Calculated properties

## SSeZr in #74
DFT-LDA results
remark: doubtful: it includes the strain energy of another functional's geometry
enthalpy of formation: -1.48 eV per atom

## BeGeN₂ in #33, (100)-oriented surface, 5.1 Å thick
GGA-PBEsol results
calculated minimum vertical band gap: 2.039 eV
observed: bulk BeGeN2 (Pmc21): band gap 4.9 eV (powder, diffuse reflectance)

## zircon-type hafnium silicate, W_{Si} center, sublattice concentration 1/8
MS0 results
net μ_spin per cell: 1.999 μB
maximum site-projected spin moment: 1.341 μB

## Ge₂HfO₈Sn in #44, (010)-oriented surface, 9.9 Å thick
r²SCAN results
surface energy: 1.14 J/m²

## CIn₂Ni₆ in #123, Vac_{Ni}× center (12-fold site), 36-atom supercell, elemental reference states
r²SCAN results
formation enthalpy: 0.60 eV

## Cd4Hf3SnO12 in P-1
GGA-PBEsol results
directional harmonic mean hole mass ⟨1/m_h*⟩⁻¹: 4.210 m0
mixing energy relative to CdSnO₃ and CdHfO₃ in the Pnma structure: -2.653 meV atom⁻¹

## F₆TiY in #225, (001)-oriented surface, 12.4 Å thick
r²SCAN results
remark: doubtful: the run may have ended in a false, metastable or unconverged electronic or spin state
electronic density of states near the Fermi level (within about 0.2 eV): 0.391 states/eV per atom

## NbV4Pt5 in P4/mmm, (101) surface, 10.7 Å film
SOGGA results
electron work function: 4.50 eV

## Ag₂Pd₆Pt in #12
r²SCAN results
smallest interatomic separation: 2.755 Å

## CaO₄Y in #8, (010)-oriented surface, 7.5 Å thick
r²SCAN results
surface energy: 1.05 J/m²

## HgTl2SnI4 in C2/m, (010) surface, 7.0 Å film
HSE results
average nearest-neighbor distance: 3.254 Å
slab thickness d between the centres of the outermost atoms: 4.707 Å
smallest interatomic separation: 3.009 Å

## MoNiP in Pnma
DFT-LDA results
electronic density of states near the Fermi level (within about 0.4 eV): 0.753 states/eV per atom

## PSU in #129, (100)-oriented surface, 5.6 Å thick
PBEsol+SOC results
electronic density of states near the Fermi level (within about 0.2 eV): 1.634 states/eV per atom
maximum site-projected spin moment: 1.680 μB
maximum absolute local orbital moment: 1.807 μB

## BrK₃O in #127, (100)-oriented surface, 14.5 Å thick
DFT-LDA results
remark: doubtful: it includes the strain energy of another functional's geometry
surface energy: 0.32 J/m²

## Au₃Bi₅Sb in #157, (101̄0)-oriented surface, 17.6 Å thick
r²SCAN results
electronic density of states near the Fermi level (within about 0.2 eV): 0.474 states/eV per atom

## Ag₃K₃Sb₂ in #166, Kᵢ× center, 32-atom supercell, elemental reference states
HSE results
remark: doubtful: it includes the strain energy of another functional's geometry
formation enthalpy: 1.40 eV

## zircon-type scandium vanadate in #141, Ta_{V} center, sublattice concentration 1/6
r²SCAN results
energy of substitution: -0.59 eV

## CuGaY₂ in #123
GGA-PBEsol results
electronic density of states near the Fermi level (within about 0.2 eV): 0.723 states/eV per atom
average electron speed at the Fermi level: 3.213 10⁵ m/s
G_Hill: 38.22 GPa
Young's modulus (Voigt–Reuss–Hill average): 97.89 GPa
stiffness matrix element C11: 112.8 GPa
stiffness matrix element C12: 50.10 GPa

## L12 Ni3Ge in Pm-3m, Sc substituting for Ni, 1 in 24
r²SCAN+rVV10 results
electronic density of states near the Fermi level (within about 0.4 eV): 0.572 states/eV per atom

## Al₂Cu₄Y in #139
PET-OMat-S (machine-learned potential) results
stiffness matrix element C44: 50.05 GPa
Poisson's ratio (Voigt–Reuss–Hill average): 0.278
isotropic aggregate V_P: 5.348 km/s
S-wave velocity of the polycrystalline material: 2.967 km/s
θ_D from elastic constants: 398.9 K

## GeI₆Mn₂, Vac_{Mn}× center in a sheet, 36-atom supercell, elemental reference states
MACE-MPA-0 (machine-learned potential) results
remark: not the ground state
formation enthalpy: 1.15 eV

## Co₃Nb₂Sn, (101̄0) slab, ≈9-Å-thick layer with the outermost Co substituted by Rh, indices in the ordered crystal's lattice basis
HSE results
electronic density of states near the Fermi level (within about 0.2 eV): 0.643 states/eV per atom

## CoAgCu in C2/m, (001) surface, 13.5 Å film
r²SCAN results
magnetic moment per atom: 0.62 μB/atom

## RuSn₂ in #140, Pd_{Ru} center, sublattice concentration 1/8
PET-OMat-S (machine-learned potential) results
energy of substitution: -0.83 eV